Simulation summary

Cu2GeSe3 (P31m) | DFT-LDA | average DOS within approximately ±0.4 eV of the Fermi level: 0.440 states/eV per atom | ΔE (vs. Imm2 phase): 74.95 meV atom⁻¹
O6 Ta2 Zn1 (C2/m) | r2SCAN meta-GGA | theoretical band gap: 4.4 eV; vs measured: O6 Ta2 Zn1 (Pbcn): band gap 4.36 eV
Al1 B2 N3 (I-4m2) | HSE06 hybrid DFT | theoretical smallest direct gap: 5.008 eV
InGa3As3N (Pm) | PET-OMAD-S (machine-learned potential) | atomic volume: 21 Å³ per atom
Mg4Pt3AuSb4 (P-43m) | r2SCAN meta-GGA | formation energy from the elements: -0.7 eV/atom
Cu1 Mo1 Nb2 Ru4 (P4/mmm), on the lattice of Nb2MoRu4Ag | r2SCAN meta-GGA | average DOS within approximately ±0.2 eV of the Fermi level: 0.674 states/eV per atom
O2 Zr1 (C2/m) | DFT (PBEsol) | theoretical band gap: 4.4 eV; vs measured: O2 Zr1 (P21/c): band gap 5.5 eV
Hg4 S4 Te1 Zn1 (Imm2), on the lattice of Cd4ZnS4Te | r2SCAN meta-GGA | average nearest-neighbor distance: 2.526 Å | ⟨dNN⟩ (Hg site, 4-fold coordination): 2.614 Å